First-principles data

formula, symmetry, method, remark, formation energy from the elements [eV atom⁻¹], observed
TiSnS2Te2, "P3m1, trigonal", HSE06+D3(BJ), -, -0.7, -
ZrBiSe, "Immm, orthorhombic", optB88-vdW, -, -0.8, -
CaPdCuGe2, I-4m2, MS-PBEl, -, -0.6, -
ZnHg4SSeTe3, "Cm, monoclinic", DFT-r2SCAN, -, -0.3, -
InPS, "P21/m, monoclinic", DFT-PBEsol, -, -0.3, -
CaCo2BP, I4mm, DFT-HSE06, -, -0.4, -
Mg3BN3, "P4/mmm, tetragonal", AM05, -, -0.8, -
WNi6In, P4/mmm, DFT-PBEsol, -, -0.1, -
VO2, "Fm-3m, cubic", rSCAN, doubtful: it includes the strain energy of another functional's geometry, -2.3, "VO2 (P21/c): formation enthalpy -713.8 kJ/mol (298 K, Kubaschewski thermochemical tables)"
Cd2Zn5Te7, R3m, DFT-PBEsol, -, -0.4, -
Pb2AlNbO6, "Pmm2, orthorhombic", DFT-r2SCAN, -, -2.3, -
Ag4Ti2SeSTe4, "Cm, monoclinic", DFT-HSE06, -, -0.5, -